First-principles data

## Sc4N3F3 (space group C2), +2% uniaxial strain along [100]
PET-MAD-S 1.6 (machine-learned potential) results
energy relative to the unstrained cell: 1.773 meV/atom
uniaxial stress, positive in tension: 2.271 GPa

## ZrWMo₂N₄ (space group P2/m)
PET-MAD-S 1.6 (machine-learned potential) results
volume: 10.6 Å³ per atom

## AuTe₂Cl (space group Cmcm), uniaxially strained by +1% along [100]
r²SCAN+D3(BJ) results
volume: 26.7 Å³ per atom
measured: unstrained AuTe2Cl (Cmcm): volume 26.16 Å³/atom (diffraction)

## HSbTe3 (space group R-3)
DFT (r2SCAN) results
density of states within about 0.2 eV of the Fermi level: 0.454 states/eV per atom

## RuCoNiSi₆ (space group P3m1), under biaxial strain of +1.5% in the (0001) plane
PET-OMat-S (machine-learned potential) results
energy relative to the unstrained cell: 3.298 meV/atom
mean in-plane stress, positive in tension: 2.681 GPa

## ordered CsCl₀.₅Br₀.₅ (space group P4mm), under biaxial strain of -0.5% in the (001) plane
PET-OMAD-S (machine-learned potential) results
energy relative to the unstrained cell: 0.210 meV/atom
mean in-plane stress, positive in tension: -0.189 GPa

## BiSbSe₃ (space group R3m)
r²SCAN+D3(BJ) results
volume: 28.0 Å³ per atom

## La₂NiIn₅Ga₅ (space group I4̄m2)
AM05 results
calculated band gap: 0.00 eV

## 3R-CaGe₂ (space group R3̄m)
DFT-PBEsol results
volume: 23.5 Å³ per atom

## Bi3Sb5 (space group Cm), Cm order with 42% unlike pairs
DFT-PBE results
density: 7.542 g/cm³
mean distance to the nearest neighbour: 2.979 Å
lattice constant a: 9.463 Å
lattice constant b: 8.925 Å
lattice constant c: 6.461 Å
β of the conventional cell: 94.30 °

## LaLuO₃ (space group P3m1)
GW (G0W0@PBE) results
remark: doubtful
calculated band gap: 4.69 eV
measured: LaLuO3 (Pnma): optical gap 5.6 eV (at an unstated temperature, on a single crystal)

## CaTlScN₂ (space group R3m)
PET-OMat-S (machine-learned potential) results
volume: 16.3 Å³ per atom

## ordered Mg₀.₅Zn₀.₅O (space group P3m1), under biaxial strain of +1.5% in the (0001) plane
DFT (r2SCAN) results
mean electronic relative permittivity: 3.500
long-wavelength refractive index (mean over directions): 1.871

## rock-salt ScSb
DFT-PBE results
density: 5.416 g/cm³
mean distance to the nearest neighbour: 2.946 Å
lattice constant a: 5.891 Å
mean distance from the Sb site to its 6 nearest neighbours: 2.946 Å
measured: a = 5.859 Å (NaCl type)

## BaSrHf₂O₆ (space group P4/mmm)
DFT-PBE results
mean electron mass: 0.46 electron masses

## ordered Sc₀.₅Al₀.₅N (space group P4/mmm), under uniaxial strain of +2% in the [100] direction, other dimensions fixed
DFT-PBEsol results
mean distance to the nearest neighbour: 2.155 Å
shortest distance from Al to its first shell of neighbours: 2.155 Å
longest distance from Al to its first shell of neighbours: 2.168 Å

## hexagonal WSi₂ (space group P6₂22), ε_biax = +2% in the (112̄0) plane, all other strains zero
PET-MAD-S 1.6 (machine-learned potential) results
remark: without LO-TO splitting
top optical phonon: 406 cm⁻¹
measured: WSi2 (I4/mmm): highest zone-centre phonon 450 cm⁻¹ (film, Raman scattering)

## TiSSe, two-dimensional (2D) nanosheet, with the lattice vectors of MoSSe
DFT-PBE results
mean distance to the nearest neighbour: 2.444 Å
height between the outermost atoms: 3.215 Å
mean distance from the Ti site to its 6 nearest neighbours: 2.473 Å

## SnCd₂Se₂Te (space group P3̄m1), with the lattice vectors of SnGe₂Se₂Te
DFT-PBEsol results
density of states within about 0.2 eV of the Fermi level: 0.136 states/eV per atom

## ZrPt₃Se₈ (space group P2/m), under biaxial strain of +0.8% in the (001) plane
DFT (LDA) results
density of states within about 0.4 eV of the Fermi level: 0.289 states/eV per atom

## PtNi₃Si₄ (space group Pm), ε_biax = +1% in the (001) plane, all other strains zero
DFT (LDA) results
density of states within about 0.2 eV of the Fermi level: 0.289 states/eV per atom

## GeTe, two-dimensional (2D) nanosheet, -1% in-plane biaxial strain
DFT-PBEsol results
energy relative to the unstrained cell: 2.176 meV/atom
mean in-plane stress, positive in tension: -0.721 N/m

## L11 CoPt
DFT-PBEsol results
net moment: 1.07 μB per atom
measured: CoPt (P4/mmm): net moment 1.2 μB/atom

## AuCuBr₂ (space group P4̄m2)
PBE+D4 results
lowest optical phonon at the zone centre (negative if imaginary): -70.34 cm⁻¹

## ordered RbCl₀.₆Br₀.₄ (space group Immm), under biaxial strain of -0.5% in the (001) plane
optB88-vdW results
volume: 37.1 Å³ per atom

## ZrSiC₂ (space group P3m1), ordering with P3m1 symmetry, 25% of pairs unlike
DFT-PBE results
remark: doubtful: it includes the strain energy of another functional's geometry
energy relative to the P63mc order: -73.44 meV/atom

## Sr₂TaSnO₆ (space group P4/mmm), under 5 GPa
DFT (r2SCAN) results
volume: 13.1 Å³ per atom

## AgO4I (space group I-42m), +0.8% biaxial strain in the (001) plane
HSE06@PBE results
calculated smallest direct gap: 2.451 eV

## Mo₂Cu (space group Fm3̄m)
DFT-PBE results
density: 8.659 g/cm³
mean distance to the nearest neighbour: 2.515 Å
lattice constant a: 5.808 Å
mean distance from the Cu site to its 8 nearest neighbours: 2.515 Å

## Fe₂CoPd₂Ni₃ (space group C2/m)
EAM (force field) results
shear modulus (Hill average): 52.37 GPa
Young's modulus (Hill average): 140.8 GPa
Poisson's ratio (Hill average): 0.344
longitudinal speed of sound in a polycrystal: 4.835 km/s
transverse speed of sound in a polycrystal: 2.358 km/s
elastic Debye temperature: 341.4 K

## Tl2Te5 (space group I4/m)
DFT-PBE results
bulk modulus: 12 GPa

## ordered Zr₀.₅Ti₀.₅Si (space group Pmn2₁), under biaxial strain of +2.4% in the (001) plane
DFT-PBE results
lattice constant a: 3.818 Å
lattice constant b: 6.932 Å
lattice constant c: 5.119 Å
density: 4.786 g/cm³
mean distance to the nearest neighbour: 2.572 Å
shortest distance from Si to its first shell of neighbours: 2.479 Å